DFT results

Compound	Symmetry	System	measured	Functional	Remark	Result
tetragonal Sc-Pt-In compound Sc<sub>3</sub>Pt<sub>2</sub>In	P4/mmm, tetragonal	-	-	MACE-MPA-0 (machine-learned potential)	-	G<sub>H</sub> 36.24 GPa; modulus of elasticity (Hill average) 96.69 GPa; elastic constant C<sub>11</sub> 135.4 GPa; elastic constant C<sub>12</sub> 78.11 GPa; elastic constant C<sub>13</sub> 84.96 GPa; elastic constant C<sub>33</sub> 111.2 GPa
tetragonal Ir<sub>2</sub>CaSiP	I4mm, tetragonal	-	-	HSE06	-	elastic constant C<sub>33</sub> 258.3 GPa; elastic constant C<sub>44</sub> 101.9 GPa; Poisson's ratio ν<sub>H</sub> in the Hill approximation 0.224; v<sub>L</sub> (polycrystal) 5.644 km s⁻¹; speed of sound (shear waves, polycrystal) 3.366 km s⁻¹; elastic-constant Debye temperature T<sub>D</sub> 439.9 K
trigonal tin platinum sulfide (SnPtS<sub>4</sub>)	P-3m1, trigonal	+3% axial strain in the [1-100] direction	-	HSE06+D3(BJ)	-	calculated direct gap E<sub>g</sub>,dir 2.102 eV
Mg2Ge2PAs3	C2	-	-	PBEsol	doubtful	direction-averaged optical dielectric constant 11.53; polarization-averaged long-wavelength refractive index 3.396
cristobalite-type PNO	I2<sub>1</sub>2<sub>1</sub>2<sub>1</sub>, orthorhombic	+0.8% axial strain in the [100] direction	-	r²SCAN	-	atomic volume 12.5 Å³ per atom
rhombohedral Cd<sub>3</sub>BeSTe<sub>3</sub>	R3m, rhombohedral	-	-	r²SCAN	-	effective mass of electrons 0.15 mₑ
MgO	P63/m	-	MgO (NaCl type, Fm-3m): band gap = 8.0 eV	revTPSS	-	calculated direct gap E<sub>g</sub>,dir 3.534 eV
tetragonal magnesium zinc oxide (MgZnO<sub>2</sub>)	P4/mmm, tetragonal	+0.5% axial strain in the [110] direction	MgZnO2 (alloy, P63mc): band gap = 4.5 eV (film)	GW (G₀W₀@r2SCAN)	-	calculated energy band gap 3.87 eV
tetragonal calcium beryllium nitride (Ca<sub>2</sub>BeN<sub>2</sub>)	I4/mmm, tetragonal	-	-	HSE06	-	calculated direct gap E<sub>g</sub>,dir 2.079 eV
monoclinic InGa<sub>3</sub>P<sub>2</sub>Bi<sub>2</sub>	Pm, monoclinic	-	-	r²SCAN	-	electronic DOS in a window of about ±0.2 eV centered on the Fermi energy 0.106 states/eV per atom
rhombohedral rubidium silver yttrium chloride (RbAg<sub>2</sub>YCl<sub>6</sub>)	R-3, rhombohedral	-	-	PBEsol	-	effective mass of electrons 0.48 mₑ
orthorhombic zinc cadmium indium sulfide (Zn<sub>2</sub>Cd<sub>3</sub>In<sub>2</sub>S<sub>8</sub>)	F222, orthorhombic	-	-	r2SCAN+D3(BJ)-ATM	-	effective mass of electrons 0.18 mₑ
orthorhombic Na<sub>4</sub>BrCl<sub>3</sub>	Amm2, orthorhombic	using the Ag<sub>4</sub>BrCl<sub>3</sub> cell parameters	-	r²SCAN	-	calculated energy band gap 5.23 eV
monoclinic Sr<sub>2</sub>H<sub>4</sub>SeS<sub>3</sub>	Cm, monoclinic	-	-	PBE0	-	calculated energy band gap 5.04 eV
rhombohedral KNbO3	R3m	+0.5% biaxial strain in the (10-10) plane	-	vdW-DF	-	energy difference ΔE with respect to the unstrained lattice 0.212 meV atom⁻¹; average in-plane normal stress (+ tensile, − compressive) 0.607 GPa
rhombohedral Ga<sub>2</sub>In<sub>2</sub>S<sub>3</sub>Se	R3m, rhombohedral	-	-	LDA	doubtful: it includes the strain energy of another functional's geometry	E<sub>f</sub> -0.59 eV/atom
MgTlSbCl6	P312	-	-	LDA	doubtful: it relaxed to a cell whose proportions differ from the given one's by over 8%	E<sub>f</sub> -1.43 eV/atom
Sr2GeO4	I4/mmm	+0.5% biaxial strain in the (001) plane	-	r²SCAN	without LO-TO splitting	highest Γ-point phonon frequency 602 cm^-1
Sc2Ru2Al	Immm	+1.6% biaxial strain in the (001) plane	-	PET-OMat-S (machine-learned potential)	-	energy difference ΔE with respect to the unstrained lattice 6.970 meV atom⁻¹; average in-plane normal stress (+ tensile, − compressive) 3.798 GPa
cubic Ti-Ir-Cd-Al compound TiIrCdAl	F-43m, cubic	-	-	AK13	-	harmonic average of the effective mass of holes over crystal directions 0.750 mₑ
orthorhombic W-Ru-Ir compound WRu<sub>2</sub>Ir	Ama2, orthorhombic	-	-	r2SCAN+SOC	-	electronic DOS in a window of about ±0.2 eV centered on the Fermi energy 0.600 states/eV per atom
tetragonal yttrium silver gallium sulfide (YAg<sub>2</sub>GaS<sub>4</sub>)	I-4, tetragonal	-	-	r²SCAN	-	effective mass of electrons 0.31 mₑ
Li2HgSiS3Se	Cm	-	-	PBEsol	-	atomic volume 21.0 Å³ per atom
MgAgAs-type PtTiGe	-	+1.5% axial strain in the [110] direction	-	WC	-	atomic volume 17.5 Å³ per atom
Ta3S2	I4/mmm	-	Ta3S2 (Aem2): volume = 18.05 Å³/atom (diffraction)	HSE06+D3(BJ)	-	atomic volume 15.3 Å³ per atom
rhombohedral Sn<sub>4</sub>SiGe<sub>5</sub>	R3m, rhombohedral	at 2 gigapascals	-	GFN1-xTB (tight binding)	-	atomic volume 26.7 Å³ per atom
trigonal sodium zirconium nitride (NaZr<sub>2</sub>N<sub>3</sub>)	P-3m1, trigonal	-	-	r²SCAN	-	static ε<sub>r</sub> 36.7
monoclinic AlCaSiO<sub>4</sub>F	C2/c, monoclinic	-	volume = 10.76 Å³/atom (diffraction)	r2SCAN+D3(BJ)-ATM	-	atomic volume 10.7 Å³ per atom
Na2GaAlO4	I-4	-	-	MACE-MPA-0 (machine-learned potential)	-	E<sub>f</sub> -2.35 eV/atom
orthorhombic Fe-Sn compound Fe<sub>3</sub>Sn	Immm, orthorhombic	-	-	PBEsol	-	cell parameter a 4.181 Å; length of lattice vector b 4.182 Å; lattice constant c 5.917 Å; density 9.188 g/cm3; avg. NN distance r<sub>NN</sub> 2.561 Å; mean Sn–neighbor distance (8 nearest neighbors) 2.561 Å
trigonal LaCsS<sub>2</sub>O<sub>8</sub>	P-3m1, trigonal	-	-	PBEsol	without LO-TO splitting	highest Γ-point phonon frequency 1254 cm^-1
tetragonal Ru<sub>2</sub>YGeSi	I4mm, tetragonal	+2% equibiaxial strain in (001)	-	PET-OMat-S (machine-learned potential)	-	atomic volume 17.7 Å³ per atom